We ran PBE0 on Ga4BAs5 (R3m) (-1% uniaxial strain along [11-20]) and found that its calculated direct band gap is 1.281 eV, its E_strain is 0.893 meV/atom and its applied uniaxial stress (σ > 0 for tension) is -1.368 GPa.

When NbO4Y (monoclinic fergusonite, C2/c) is measured, the band gap is 4.55 eV (powder, UV-vis diffuse reflectance). When NbO₄Y (I4₁/amd) is calculated with rev-vdW-DF2, the calculated direct band gap is 4.109 eV.

When AlAuS₂ (P2/c) (+2.25% uniaxial strain along [001]) is calculated with DD-PBE0, the calculated direct band gap is 2.326 eV.

We ran DD-r²SCANH on BaSnO2 (Pmmn) and found that its calculated direct band gap is 2.884 eV.

Experimentally, Pb2Se3Sn (alloy, Fm-3m) has a band gap of 0.1 eV (film, doped, 2 K, infrared Landau-level magneto-spectroscopy). When Pb₂Se₃Sn (Immm) is calculated with MN15, the calculated direct band gap is 1.422 eV.

When chalcopyrite As₂GeMg is calculated with r²SCAN+D3(BJ), the calculated direct band gap is 1.226 eV.

We ran hybrid DFT (HSE06) on BCl₂CsO₃Zn₂ (R32) and found that its calculated direct band gap is 5.956 eV.

When S₂Zr (P6₃mc) (+1.2% uniaxial strain along [0001]) is calculated with MS-B86bl, the calculated direct band gap is 1.946 eV.

In the lab, unstrained Mg3V2O8 (Cmce) shows an optical gap of 3.85 eV (fundamental absorption boundary, optical absorption). When Mg3V2O8 (Cmce) (+1% biaxial strain in the (100) plane) is calculated with hybrid DFT (HSE06), the calculated direct band gap is 4.950 eV.

We ran DFT (r2SCAN) on AsRbS₂ (Cc) (+2% biaxial strain in the (010) plane, other dimensions held) and found that its calculated direct band gap is 2.278 eV.

When ilmenite-type GeO₃Zn (R-3) is calculated with GW (G0W0 from r²SCAN), the calculated direct band gap is 4.983 eV.

We ran rev-vdW-DF2 on Mo₃S₄SeTe (Cm) (at 6 GPa) and found that its calculated direct band gap is 1.177 eV.